| crystal | symmetry | case | method | mean atomic volume [Å^3/atom] | experiment |
|---|---|---|---|---|---|
| CdK2O2 | I4/mmm, tetragonal | - | PET-OMat-S (machine-learned potential) | 22.5 | CdK2O2 (Pbcn): volume = 19.20 Å³/atom (diffraction) |
| TiV4W | F-43m | +1% biaxial strain in the (001) plane | SevenNet-l3i5 (machine-learned potential) | 14.8 | - |
| L12 HfPt3 | Pm-3m | - | DFT-LDA | 15.5 | HfPt3 (P63/mmc): volume = 15.83 Å³/atom (diffraction) |
| RhKS2 | P-3m1, trigonal | - | rev-vdW-DF2 | 20.2 | - |
| M'-TaLuO4 | - | ε_biax = +2.4% in the (100) plane | PET-OMat-S (machine-learned potential) | 12.9 | unstrained TaLuO4 (P2/c): volume = 11.92 Å³/atom (diffraction) |
| Cu3Au-type SnNi3 | - | [001] axis strained uniaxially by +0.8% | GGA-PBEsol | 12.5 | unstrained SnNi3 (Pm-3m): volume = 13.03 Å³/atom (diffraction) |
| ScZrY2P2 | Immm, orthorhombic | ε_biax = -1.6% in the (001) plane | GGA-PBEsol | 19.6 | - |
| half-Heusler NiZrGe | F-43m, cubic | - | SG4 | 16.4 | - |
| YInO3 | Pnma | +1.6% biaxial strain in the (010) plane | PET-OMat-S+D3(BJ) (machine-learned potential) | 13.2 | unstrained YInO3 (P63cm): volume = 13.86 Å³/atom (diffraction) |
| Ag2CdVTe4 | I-42m | - | N12 | 31.1 | - |
| Mo2C | P-3m1, trigonal | - | DFT-LDA | 12.1 | - |
| Al3GaS6 | P1 | - | GGA-PBEsol | 21.3 | - |
| In3AuP2Te2 | P-4m2, tetragonal | - | r²SCAN | 29.4 | - |
| InSiTe3 | P-31m, trigonal | - | r2SCAN+D3(BJ) | 31.3 | - |
| AuRhNb | I4mm, tetragonal | - | OFR2 | 16.1 | - |
| LiCdIrH6 | F-43m | - | GGA-PBEsol | 8.5 | - |
| InMg4AgLa | P4/mmm, tetragonal | - | PET-OMAD-S (machine-learned potential) | 24.3 | - |
| hexagonal Sb2Te | P-3m1 | -0.8% uniaxial strain along [1-100] | rVV10 | 33.6 | - |
| Lu2MgGeO6 | R3, rhombohedral | ε_biax = +1.2% in the (0001) plane | r²SCAN | 11.2 | - |
| AgPdY2 | P4/mmm, tetragonal | ε_biax = +1% in the (110) plane | optPBE-vdW | 23.2 | - |
| AlAgAu2 | R-3m, rhombohedral | - | BEEF-vdW | 18.1 | - |
| Ba2Sn3O8 | C2/m | +1.5% biaxial strain in the (001) plane | GGA-PBEsol | 16.3 | - |
| GaB3PAs3 | Cm, monoclinic | - | HSE | 15.1 | - |
| MgZn5O6 | P3m1 | - | MACE-MPA-0+D3(BJ) (machine-learned potential) | 12.1 | - |